Al1 H3 (R3̄c, #167) (biaxially strained by -1.6% in the (0001) plane) was studied in r²SCAN, where its lowest optical phonon frequency at Γ (imaginary shown as negative) equals 327.8 cm-1.
YSc4InN6 (Cm) was studied in LDA (remark: doubtful: it includes the strain energy of another functional's geometry), where its E_f equals -1.83 eV/atom.
Within optB86b-vdW, C2 Ti1 Zr1 (P2/m, #10) is found to have a computed bandgap of 0.00 eV.
Cu1 Mg1 Se2 (Pmn2₁, #31) was studied in PET-OMat-S (machine-learned potential), where its V/N equals 23.8 Å³/atom.
Within SCAN, Se1 Te3 Zn4 (I4̄2m, #121) is found to have a hole eff. mass (directional harmonic avg.) of 0.220 m_e.
Within PBE, VOTe (Cmmm) is found to have a V/N of 16.8 Å³/atom.
Ga2 Ge1 In2 Te5 (R3m, #160) was studied in PBEsol, where its electronic DOS in a window of about ±0.2 eV centered on the Fermi energy equals 0.399 states/eV per atom.
Within PBE, Al1 O4 Ta1 (I4̄m2, #119) (biaxially strained by -3% in the (001) plane, cell otherwise fixed) is found to have an energy difference ΔE with respect to the unstrained lattice of 35.64 meV per atom and an average in-plane normal stress (+ tensile, − compressive) of -16.90 GPa.
Within PET-OMAD-S (machine-learned potential), epsilon-TiH₂ (biaxially strained by +1.6% in the (001) plane, cell otherwise fixed) is found to have an energy difference ΔE with respect to the unstrained lattice of 3.290 meV per atom and an average in-plane normal stress (+ tensile, − compressive) of 4.648 GPa.
Within rigid-ion Morse (force field), O4 Sc2 Zn1 (Fd3̄m, #227) (remark: without LO-TO splitting) is found to have a highest Γ-point phonon frequency of 742 cm-1.
Within PBE, Sr2HfZrO6 (Pmna) is found to have an effective mass of electrons of 0.61 m_e.
Within r²SCAN, PbFCl (P4/nmm) (on the lattice of BaFCl) is found to have a mean distance to the closest neighbouring atom of 2.832 angstrom and a mean bond length between the Pb site and its 4 nearest neighbours of 2.606 angstrom.
Within PBEsol, CaCu5-type YCo₅ (biaxially strained by +1.5% in the (0001) plane) is found to have an electronic DOS in a window of about ±0.2 eV centered on the Fermi energy of 1.539 states/eV per atom, a spin polarisation near the Fermi level of -80.21 %, a largest on-site spin moment of 1.588 Bohr magnetons, an energy difference ΔE with respect to the unstrained lattice of 4.521 meV per atom and an average in-plane normal stress (+ tensile, − compressive) of 3.528 GPa. Experiment gives unstrained YCo5 (P6/mmm) an ordered moment of 1.48 μB (for Co, 290 K, neutron powder diffraction).
O6 Ru1 Sr2 Zr1 (P4/mmm, #123) (pressurized to 4 GPa) was studied in PBE, where its spin polarisation near the Fermi level equals -36.82 %.
Within PBEsol, SnGeSi2O8 (C2) (+1.6% uniaxial strain along [100], other dimensions held) is found to have a computed smallest direct gap of 3.378 eV.
A two-dimensional (2D) nanosheet of Bi1 Sb1 Te3 (strained -1.5% along both in-plane axes) was studied in PBE+D3, where its hole eff. mass (directional harmonic avg.) equals 0.265 m_e, its energy difference ΔE with respect to the unstrained lattice equals 3.765 meV per atom and its avg. in-plane σ_2D (tension > 0) equals -1.258 N/m.
Y2O3 (Pbcn) was studied in PBEsol, where its modulus of rigidity (Hill average) equals 69.60 GPa and its Young's modulus (Voigt–Reuss–Hill average) equals 181.9 GPa. In the lab, Y2O3 (Ia-3) shows a shear modulus of 69.6 GPa (ceramic, 298 K, extrapolated to zero porosity) and a Young's modulus of 173 GPa.
Within PBEsol, Ag2GeO3 (Cmc21) (on the lattice of Na2GeO3) (remark: doubtful) is found to have an electronic DOS in a window of about ±0.4 eV centered on the Fermi energy of 0.061 states/eV per atom.
Within PBEsol, K1 La1 O6 Ti2 (I4̄2m, #121) (biaxially strained by +3% in the (001) plane) is found to have a V/N of 12.2 Å³/atom.
HfV (P-6m2) was studied in PET-OMat-S (machine-learned potential), where its incompressibility equals 111 GPa.
Within PET-MAD-S 1.6 (machine-learned potential), Au4 P3 Pb2 Sb1 (Cm, #8) (+2% uniaxial strain parallel to [100]) is found to have a V/N of 23.6 Å³/atom.
Within revPBE, Hf1 O4 Ti1 (P4̄m2, #115) (in the HfSnO₄ lattice) (remark: doubtful) is found to have an effective mass of electrons of 1.22 m_e.
Within PW91, Al3 Ga1 In1 N5 (R3m, #160) (biaxially strained by -2% in the (0001) plane) is found to have a computed smallest direct gap of 1.208 eV.
Within MACE-MPA-0 (machine-learned potential), Hf1 O2 S2 Ti1 (Cmmm, #65) (pressurized to 8 GPa) is found to have a V/N of 14.8 Å³/atom.
Within MACE-MPA-0 (machine-learned potential), Co1 Ge1 Pd1 Si1 (Pmn2₁, #31) is found to have a modulus of rigidity (Hill average) of 59.50 GPa and a Young's modulus (Voigt–Reuss–Hill average) of 157.3 GPa.
A two-dimensional (2D) nanosheet of Mo1 S2 (strained +1.5% along both in-plane axes) was studied in HSE06, where its computed smallest direct gap equals 2.179 eV.
A two-dimensional (2D) nanosheet of Bi2 Ge1 Te4 (strained +1.6% along both in-plane axes) was studied in LDA (remark: doubtful), where its valence band maximum below the vacuum level equals 5.59 eV.
Ag1 La1 O1 S1 (P3m1, #156) was studied in HSE06+D3(BJ), where its computed smallest direct gap equals 1.103 eV.
C5 Ge1 Si6 (P31m, #157) ([112̄0] axis strained by +3%, remaining dimensions unchanged) was studied in r²SCAN (remark: doubtful), where its energy difference ΔE with respect to the unstrained lattice equals 13.23 meV per atom.
Within r²SCAN, Ba1 Ca1 O6 Ti2 (Pmm2, #25) is found to have a lattice parameter a of 3.907 angstrom, a b-axis lattice constant of 7.803 angstrom, a c-axis lattice parameter of 4.044 angstrom, a D_calc of 4.972 g/cc, a mean distance to the closest neighbouring atom of 2.041 angstrom and a shortest O–neighbor distance in the first coordination shell of 1.829 angstrom.
Within r²SCAN, HgTe (P3221) is found to have a lowest optical phonon frequency at Γ (imaginary shown as negative) of 21.08 cm-1.
Ge1 I3 K1 (R3m, #160) was studied in MS2 (remark: doubtful: it includes the strain energy of another functional's geometry), where its E_f equals -0.89 eV/atom.